Computed values

CaAl2P2 (No. 194), start: r²SCAN by GW (G₀W₀@r2SCAN) => calculated band gap 1.23 eV
Sm2O2S (No. 164) by HSE06 (remark: 4f levels left out) => calculated band gap 3.96 eV
Zr2COI2 (P2/c) by HSE06 => calculated band gap 2.12 eV
MgZnPI (No. 33) by DD-r2SCANH with spin-orbit coupling => calculated band gap 4.41 eV
InNbTe2 (No. 194) by r2SCAN => calculated band gap 0.00 eV
Rb2LiVO4 (No. 7) by r2SCAN+rVV10 => calculated band gap 4.32 eV [expt.: Rb2LiVO4 (orthorhombic Cmc21): band gap = 3.8 eV (powder, UV-vis-NIR diffuse reflectance)]
Ruddlesden-Popper Ba2PbO4 (No. 139) by HSE06 => calculated band gap 2.54 eV [expt.: band gap = 1.7 eV (tetragonal, powder)]
ZnBe4Se5 (No. 160) by HSE06 => calculated band gap 3.05 eV
In2Se3 (No. 5) by HSE06+D3 => calculated band gap 1.11 eV [expt.: In2Se3 (alpha, 3R rhombohedral, R3m): band gap = 1.42 eV (single crystal, UV-vis absorption)]
Si6B2As4O21 (No. 143) by DD-RSH-CAM with spin-orbit coupling => calculated band gap 8.18 eV
K3NbWO7 (No. 58) by r2SCAN+rVV10 => calculated band gap 2.23 eV
CuZnGaTe3 (No. 20) by HSE06 => calculated band gap 1.48 eV